| compound | space group | theory | longitudinal acoustic velocity (polycrystalline average) [km/s] | v_t (polycrystal) [km/s] | Debye temperature from elastic constants [K] | experimental value |
|---|---|---|---|---|---|---|
| B2 CoAl | Pm-3m | MEAM (force field) | 7.129 | 4.259 | 618.5 | Debye temperature = 630 K (calorimetric, adiabatic low-temperature calorimetry) |
| SiCO4 | C222_1, #20 | PBE+D3 | 7.088 | 4.568 | 695.6 | - |
| AlGa3As3Sb | Pmm2, #25 | GFN1-xTB (tight binding) | 4.379 | 2.329 | 266.5 | - |
| B2 MgAg | Pm-3m | PET-MAD-S 1.6 (machine-learned potential) | 4.117 | 2.168 | 275.6 | - |
| SnSiGeN4 | Pm | GGA-PBEsol | 6.678 | 3.527 | 500.6 | - |
| luzonite-type In0.25Ga0.75P | - | MACE-MPA-0 (machine-learned potential) | 5.627 | 3.113 | 366.5 | - |
| diamond cubic silicon | - | SCAN | 9.144 | 5.529 | 670.6 | longitudinal speed of sound = 8.43 km/s (approximate, anisotropic), transverse speed of sound = 5.33 km/s, Debye temperature = 645 K (compiled low-temperature limit) |
| cubic perovskite potassium manganese fluoride | Pm-3m, #221 | PET-OMat-S+D3(BJ) (machine-learned potential) | 5.615 | 2.991 | 401.7 | longitudinal speed of sound = 5.581 km/s (perovskite, single crystal, 298 K, Hill average of single-crystal constants, ultrasonic pulse), transverse speed of sound = 3.08 km/s (perovskite structure, polycrystal), Debye temperature = 408.7 K (perovskite, single crystal, 298 K, from elastic constants, from Hill average velocities, ultrasonic pulse) |